| crystal | space group | case | theory | calculated smallest direct gap [eV] | measured |
|---|---|---|---|---|---|
| hexagonal ordered In₀.₅Ga₀.₅S | P6₃mc, no. 186 | - | HSE06+D3(BJ) | 2.006 | - |
| GeSi2N4 | P21/m | (100) surface, 13.5 Å film | HSE06@PBE | 3.205 | - |
| SiSe2 | I-42d | (110) surface, 10.6 Å film | HSE06@PBE | 2.924 | - |
| NbVO5 | Cm | (010) surface, 7.4 Å film | r2SCAN+rVV10 | 2.375 | - |
| ilmenite-type magnesium metagermanate (0001) | - | slab thickness = 9.3 Å | PBE | 3.756 | bulk MgGeO3 (Pbca): optical gap 5.68 eV (polycrystal, 295 K, diffuse reflectance) |
| orthorhombic SnGeSi₄ (010) | Imm2, no. 44 | 4.0 Å slab, dangling bonds saturated with H | PW91 | 1.581 | - |
| LuF3 | P-3m1 | (11-20) surface, 3.9 Å film | PBEsol | 6.551 | - |
| silicon (Si) | - | (001) surface plane, 8.2 Å slab, dangling bonds saturated with H | PBE | 1.501 | bulk Si (Fd-3m): smallest direct gap 3.4 eV (298 K, at Γ) |
| C | Fd-3m | (111) surface, 12.3 Å film, hydrogen-capped | rev-vdW-DF2 | 2.494 | bulk C (diamond, Fd-3m): smallest direct gap 7.0 eV (approximate, optical spectrum threshold) |
| ferroelectric lithium tantalate (112̄0) | - | slab thickness = 7.7 Å | PBE | 3.145 | bulk LiTaO3 (R3c): smallest direct gap 4.9 eV (298 K) |
| tetragonal BeLiAs | P4/nmm, no. 129 | - | SCAN | 1.693 | - |
| trigonal Sc₂GaN₃ (101̄0) | P3̄m1, no. 164 | slab thickness = 5.5 Å | PBE | 2.167 | - |